Simulation summary

Task: estimate the TPSS result for WAs (I4₁md).
Answer: V/N 16.2 Å^3/atom

Q: What does r²SCAN+D3(BJ) give for Ne (Im3̄m) (remark: doubtful: two programs disagree under rVV10)?
A: The V/N is 17.7 Å^3/atom.

Task: estimate the MEAM (force field) result for MnNi5 (P-62m) (-0.75% biaxial strain in the (0001) plane).
Answer: V/N 11.1 Å^3/atom

Q: What does GGA-PBEsol give for InLaCa₂S₄ (P2/m) (+1.2% biaxial strain in the (001) plane)?
A: The V/N is 24.8 Å^3/atom.

Task: estimate the rMS-RPBEl result for TiB2 (R-3m).
Answer: V/N 9.4 Å^3/atom
In experiments on TiB2 (P6/mmm), the volume is 8.55 Å³/atom (diffraction).

Task: estimate the SevenNet-l3i5 (machine-learned potential) result for Pd2CuSn (P4/mmm).
Answer: V/N 15.9 Å^3/atom

Task: estimate the r²SCAN result for ZnIn2GeN4 (I-42m).
Answer: V/N 13.4 Å^3/atom

Task: estimate the EAM (force field) result for W₅Ti₇ (Cmmm) (-3% biaxial strain in the (001) plane).
Answer: V/N 16.4 Å^3/atom

Task: estimate the MACE-MPA-0 (machine-learned potential) result for OsO3 (P6/mmm).
Answer: V/N 10.6 Å^3/atom

Task: estimate the GGA-PBEsol result for Ni2Cu3In5 (P3m1).
Answer: V/N 17.4 Å^3/atom

Task: estimate the PET-OMat-S+D3(BJ) (machine-learned potential) result for C14H4S12 (P-1) (-1.2% biaxial strain in the (010) plane).
Answer: V/N 15.0 Å^3/atom
Experiment gives unstrained C14H4S12 (P-1) a volume of 15.67 Å³/atom (292 K, diffraction).

Task: estimate the optB88-vdW result for SnOsVLi (F4̄3m).
Answer: V/N 15.0 Å^3/atom